Calculated properties

LaYBi2 [R-3m]
functional: HSE06
remark: without LO-TO splitting
top zone-centre optical mode: 161 cm-1

InSeS [P21/c]
functional: r²SCAN
remark: without LO-TO splitting
top zone-centre optical mode: 342 cm-1

YTiN2 [R-3m], constrained to the YHfN2 lattice
functional: r²SCAN
remark: without LO-TO splitting
top zone-centre optical mode: 520 cm-1

In2SSe2 [Cm]
functional: SevenNet-0 (machine-learned potential)
remark: without LO-TO splitting
top zone-centre optical mode: 265 cm-1

HgTe [F-43m], (001) in-plane biaxial strain of -1.2%
functional: PET-MAD-S 1.6+D3(BJ) (machine-learned potential)
remark: without LO-TO splitting
top zone-centre optical mode: 110 cm-1
expt.: HgTe (zinc blende, F-43m): highest zone-centre phonon 116 cm⁻¹ (film, 1.5 K, resonant Raman scattering)

In3GaAs3Sb [R3m]
functional: PET-OMat-S (machine-learned potential)
remark: without LO-TO splitting
top zone-centre optical mode: 233 cm-1

Na2ThAs2 [P-3m1], on the lattice of Na2ThP2
functional: GGA-PBEsol
remark: without LO-TO splitting
top zone-centre optical mode: 219 cm-1

4H-Ge, uniaxial strain ε = -1.6% along [11-20]
functional: GFN1-xTB (tight binding)
remark: without LO-TO splitting
top zone-centre optical mode: 235 cm-1
expt.: unstrained Ge (diamond, Fd-3m): highest zone-centre phonon 300.7 cm⁻¹ (single crystal, 298 K, Raman scattering)